Computed values

hexagonal Nb$_{12}$Al$_5$SiC$_6$ [P-62m, no. 189] by MS0 => mean atomic volume 14 Å³/atom
Rh2Ge [Pnma] by PBEsol => mean atomic volume 14 Å³/atom [measured: volume = 13.73 Å³/atom (diffraction)]
monoclinic Pt$_4$Ag [C2/m, no. 12] by PBEsol => mean atomic volume 15 Å³/atom
MgCdHg3S5 [R3m] by r2SCAN => mean atomic volume 25 Å³/atom
Cs2UI2Br4 [#139] by PBEsol => mean atomic volume 40 Å³/atom
orthorhombic Sc$_3$CuO [Cmcm, no. 63] by MACE-MPA-0 (machine-learned potential) => mean atomic volume 16 Å³/atom
rhombohedral Hf$_3$N$_4$ [R-3m, no. 166] by PET-OMat-S (machine-learned potential) => mean atomic volume 12 Å³/atom [measured: Hf3N4 (I-43d): volume = 10.75 Å³/atom (diffraction)]
monoclinic BaSr$_2$S$_3$ [C2/c, no. 15] by HSE06 => mean atomic volume 29 Å³/atom